Simulation summary

vdW-DF3-opt2 run on copper oxide (Cu2O) [#63] finished: cell volume per atom = 13.0 Å3/atom [experiment: Cu2O (Pn-3m): volume = 12.97 Å³/atom (diffraction)]
MACE-MPA-0 (machine-learned potential) run on ZnAg2TiS4 [I-4] finished: cell volume per atom = 22.7 Å3/atom
r2SCAN+D3(BJ) run on barium magnesium bismuth fluoride (BaMgBiF) [#129], -2% isotropic strain within the (001) plane finished: cell volume per atom = 26.0 Å3/atom
DFT-PBEsol run on HgF2 [Pnma], +2% uniaxial strain along [100] finished: cell volume per atom = 13.0 Å3/atom [experiment: unstrained HgF2 (Fm-3m): volume = 14.17 Å³/atom (diffraction)]
DFT-PBEsol run on Na2Pd3 [C2/m] finished: cell volume per atom = 20.1 Å3/atom
DFT-HSE06 run on CaCo2BP [I4mm] finished: cell volume per atom = 13.3 Å3/atom
DFT-HSE06 run on TaNbRu3 intermetallic [#63] finished: cell volume per atom = 15.5 Å3/atom
PBEsol+D4 run on rock-salt OZn [#225], uniaxial [111] strain of -1% finished: cell volume per atom = 9.5 Å3/atom [experiment: unstrained OZn (P63mc): volume = 11.90 Å³/atom (298 K, diffraction)]
OFR2 run on MgHf2In3 intermetallic [#123] finished: cell volume per atom = 21.1 Å3/atom
optB88-vdW run on niobium platinum silicide (NbPtSi) [#186] finished: cell volume per atom = 15.9 Å3/atom [experiment: NbPtSi (Pnma): volume = 15.00 Å³/atom (diffraction)]
HSE03 run on Cu3AsS2Se2 [C2] finished: cell volume per atom = 20.0 Å3/atom
vdW-DF2 run on TiNbRu3Ga intermetallic [#38], uniaxial [001] strain of -1.5% finished: cell volume per atom = 15.7 Å3/atom